MACE-MPA-0 (machine-learned potential) run on Co4 Ni1 Pt1 (space group P3m1) (remark: without LO-TO splitting) finished: top zone-centre optical mode = 252 1/cm
PET-OMAD-S (machine-learned potential) run on Pt3 W2 (space group I4/mmm) finished: elastic constant C44 = 127.7 GPa, Poisson's ratio from the Hill-averaged bulk and shear moduli = 0.315, polycrystalline longitudinal sound velocity = 4.617 km/s, shear sound speed (polycrystalline) = 2.401 km/s, Debye temperature from elastic constants = 323.6 K
DFT (PBEsol) run on Ag1 Au1 O2 Pb1 (space group C2/c) finished: K_0 = 55 GPa
rev-vdW-DF2 run on Ga2 Pt2 Zn1 (space group P-3m1) finished: atomic volume = 16.4 Å^3/atom
DFT (LDA) run on Co3 Ge2 S2 (space group R-3m) finished: calculated bandgap = 0.00 eV
hybrid DFT (HSE06) run on low quartz (silica), +3.6% shear, axes [11-20] and [0001] finished: energy at which optical absorption first reaches 10 per micrometre = 9.633 eV, reflectance at 589 nm = 3.709 %, refractive index at a wavelength of 589 nm = 1.477, absorption index k at 589 nm = 0.000, refractive index at a wavelength of 193 nm = 1.562, absorption index k at 193 nm = 0.000 [experimental value: unstrained SiO2 (quartz, P3121): refractive index = 1.544 (optical frequencies)]
hybrid DFT (HSE06) run on AlB4P5 (space group Imm2) finished: calculated bandgap = 1.16 eV
rev-vdW-DF2 run on Ag1 C1 N1 O1 (space group P21/m) finished: atomic volume = 14.9 Å^3/atom [experimental value: volume = 14.89 Å³/atom (diffraction)]
hybrid DFT (HSE06) run on Ge3 Hf3 Ni1 Pt2 (space group P3m1) finished: m_e* = 0.81 mₑ
DFT (LDA) run on Mo5 N3 W1 (space group P3m1), +3% isotropic strain within the (0001) plane finished: DOS within ~0.2 eV of E_F = 0.648 states/eV per atom
DFT (PBEsol) run on Co1 Fe6 Pt2 Rh1 (space group P4mm) finished: total magnetic moment per atom = 1.89 μB/atom
GLLB-SC run on CB4Cl6O (space group R3m) (remark: doubtful) finished: hole effective mass (harmonic mean over directions) = 5.314 mₑ
MS-PBEl run on Pb3 S5 Zn2 (space group I-4m2) finished: atomic volume = 28.6 Å^3/atom
HSE06+D3(BJ) run on Hf3 S5 Te1 (space group P3m1), +1.5% shear, axes [11-20] and [0001] finished: DOS within ~0.2 eV of E_F = 0.147 states/eV per atom
MACE-MPA-0 (machine-learned potential) run on As1 Ca2 N3 (space group Cmc21) finished: K_0 = 106 GPa
PET-OMAD-S (machine-learned potential) run on Ir3Si (space group I4/mcm), +4.5% biaxial strain in the (001) plane finished: atomic volume = 14.2 Å^3/atom
HSE12s run on Ag2HgGeTe4 (space group Pmn21) finished: calculated direct gap E_g,dir = 0.367 eV
MACE-MPA-0 (machine-learned potential) run on Al1 Au2 Cu5 (space group I4/mmm) (remark: without LO-TO splitting) finished: top zone-centre optical mode = 276 1/cm
mBEEF run on Ge3 In1 Ir4 Y2 (space group P-4m2) (remark: doubtful: it includes the strain energy of another functional's geometry) finished: enthalpy of formation = -0.77 eV per atom
DFT (r2SCAN) run on Al3 B1 Ga1 P5 (space group Cm) finished: atomic volume = 18.5 Å^3/atom
HSE06+D3(BJ) run on C18H4I4N4S4 (space group P-1) (remark: doubtful: it includes the strain energy of another functional's geometry) finished: enthalpy of formation = 0.15 eV per atom
DFT (PBEsol) run on AlCo3 (space group Pm-3m), +3% biaxial strain in the (001) plane finished: calculated bandgap = 0.00 eV
DFT (r2SCAN) run on wolframite-type gallium tantalate, +2% isotropic strain within the (010) plane (remark: doubtful) finished: hole effective mass (harmonic mean over directions) = 2.752 mₑ
DFT (r2SCAN) run on C2 N2 Nb3 V1 (space group P3m1) finished: DOS within ~0.2 eV of E_F = 0.572 states/eV per atom, arithmetic mean of the Voigt and Reuss shear moduli = 163.8 GPa, Hill-averaged Young's modulus = 415.8 GPa, elastic constant C11 = 534.2 GPa, elastic constant C12 = 191.9 GPa, elastic constant C13 = 120.7 GPa
DFT (r2SCAN) run on Cs2FeF6 (space group P-3m1), spins ferromagnetic (remark: doubtful: it includes the strain energy of another functional's geometry) finished: enthalpy of formation = -2.70 eV per atom
DFT (r2SCAN) run on Pb4 S1 Se2 Te1 (space group P2/m) (remark: doubtful) finished: hole effective mass (harmonic mean over directions) = 0.122 mₑ
hybrid DFT (HSE06) run on D019 Ni3In, -2.4% strain applied along the [0001] axis finished: DOS within ~0.2 eV of E_F = 0.356 states/eV per atom, degree of spin polarisation around E_F = -31.74 %, maximum site-projected spin moment = 0.660 Bohr magnetons
DFT (PBEsol) run on C1 Ga2 Sc4 (space group I4/mmm), constrained to the Y4CGa2 lattice (remark: doubtful: the average over energy may be far from the value at the Fermi level itself, and can even change the other way) finished: DOS within ~0.2 eV of E_F = 0.312 states/eV per atom
DFT (LDA) run on NbTa4Mo (space group C2/m), on the lattice of NbW4Mo finished: DOS within ~0.2 eV of E_F = 0.985 states/eV per atom
DFT (r2SCAN) run on Ag3 Au1 Hg2 O8 (space group P-1), +2% strain applied along the [100] axis finished: atomic volume = 13.1 Å^3/atom
DFT (r2SCAN) run on C4 Ta1 W2 Zr1 (space group C2/m) finished: unit-cell edge length a = 10.43 angstrom, lattice parameter b = 3.149 angstrom, c-axis length = 5.521 angstrom, density ρ = 12.77 g/cc, ⟨d_NN⟩ = 2.180 angstrom, lattice angle β of the conventional cell = 99.53 °
hybrid DFT (HSE06) run on Sc6 Se1 Sn3 Te11 (space group Cm) finished: calculated bandgap = 0.80 eV